* monoclinic NiZnO₂ in Cm: PBEsol Ni-site bond length averaged over the 4 nearest neighbours 1.934 Å
* rhombohedral ordered In₀.₅Ga₀.₅N in R-3m: r2SCAN+D3(BJ) mean atomic volume 10.9 A^3/atom
* tetragonal Mg₂CdZnO₄ in P4/mmm, external pressure of 6 GPa: PET-MAD-S 1.6 (machine-learned potential) mean atomic volume 10.3 A^3/atom
* ZrNb7N8 in Pmmm: PBE electronic DOS in a window of about ±0.4 eV centered on the Fermi energy 0.459 states/eV per atom
* hexagonal SnS₂ in P6₃/mmc: PBE+D3(BJ) (remark: doubtful) c-axis length 11.74 Å
* rock-salt InN, (001) in-plane biaxial strain of -2.25%: PBEsol (remark: without LO-TO splitting) highest Γ-point phonon frequency 358 cm⁻¹ [measured: InN (F-43m): highest zone-centre phonon 457 cm⁻¹ (film, Raman scattering)]
* tetragonal Ti₃VO₈ in P-4m2, external pressure of 5 GPa: PBE magnetic moment per atom 0.08 μB per atom
* monoclinic Sc₂CoMoO₆ in C2/m: SevenNet-l3i5 (machine-learned potential) GH 35.99 GPa, Hill Young's modulus EH 93.32 GPa, ν_VRH 0.296, polycrystalline longitudinal sound velocity 5.213 km s⁻¹, shear sound speed (polycrystalline) 2.804 km s⁻¹, Debye temperature ΘD from the average sound velocity 403.1 K
* tetragonal CrN in I4/mmm, (001) in-plane biaxial strain of -1.2%: LDA mean atomic volume 7.9 A^3/atom [measured: unstrained CrN (Fm-3m): volume 8.92 Å³/atom (diffraction)]
* orthorhombic ErHfC₄ in Pmmm, (010) in-plane biaxial strain of +0.5%: PBEsol computed E_gap 0.00 eV
* InGa2N3 in Cm: PBEsol mean atomic volume 12.7 A^3/atom
* hexagonal MoSSe in P6₃mc, (0001) in-plane biaxial strain of +0.75%: PBE+D3(BJ) energy difference ΔE with respect to the unstrained lattice 1.444 meV per atom, mean biaxial stress (tension positive) 1.829 GPa